{"compound": "ferroelectric LiNbO3", "system": "biaxially strained by -0.5% in the (11-20) plane", "method": "N12", "theoretical energy gap [eV]": 3.66, "measured": "unstrained LiNbO3 (R3c): band gap = 3.97 eV (optical absorption edge)"}
{"compound": "V2MoP3", "space_group": "R32, no. 155", "method": "PET-OMAD-S (machine-learned potential)", "aggregate shear-wave velocity V_S [km s⁻¹]": 4.604, "θ_D^el [K]": 640.5}
{"compound": "Al2TeSe4", "space_group": "I4/m, no. 87", "method": "PBEsol+D3(BJ)", "atomic volume [Å³/atom]": 23.3}
{"compound": "IrCuIn4", "space_group": "P4/mmm, no. 123", "method": "r2SCAN+rVV10", "density of states N(E) averaged over approximately E_F ± 0.2 eV [states/eV per atom]": 0.457}
{"compound": "SrAuGe3", "space_group": "I4mm, no. 107", "system": "fixed SrAuSn3 cell", "method": "r²SCAN", "remark": "doubtful", "free-carrier plasma energy in the c direction [eV]": 1.897}
{"compound": "Be2Zn3Se4Te", "space_group": "R3m, no. 160", "system": "-3% biaxial strain in (11-20), no Poisson relaxation", "method": "r2SCAN+D4", "energy difference ΔE with respect to the unstrained lattice [meV per atom]": 21.15, "average in-plane stress (tensile positive) [GPa]": -5.618}
{"compound": "Ge2STe3", "space_group": "Cm", "system": "+1.6% biaxial strain in the (001) plane", "method": "r2SCAN+D3(BJ)", "remark": "doubtful: a label or description may not fit the structure that was computed", "ε_⊥ (normal to the (001) plane) [%]": 0.171}
{"compound": "Rb2TaSCl5", "space_group": "I4mm", "method": "HSE06", "atomic volume [Å³/atom]": 30.2}
{"compound": "Zn2SnSiO6", "space_group": "R3, no. 146", "system": "biaxially strained by +2.4% in the (11-20) plane", "method": "PBEsol", "remark": "without LO-TO splitting", "highest phonon wavenumber at q = 0 (without LO–TO splitting) [cm-1]": 714}
{"compound": "HfCrSi2C4", "space_group": "P3m1, no. 156", "system": "fixed HfTaSi2C4 cell", "method": "rMS-RPBEl", "maximum atom-resolved spin moment [μ_B]": 2.212}
{"compound": "Bi2S2Te", "space_group": "I4/mmm", "method": "PBEsol", "lowest ω_opt(Γ) (< 0 if imaginary) [cm-1]": -49.57}
{"compound": "PdPtSb2", "space_group": "P-3m1", "method": "r²SCAN", "ΔH_f [eV atom⁻¹]": -0.45}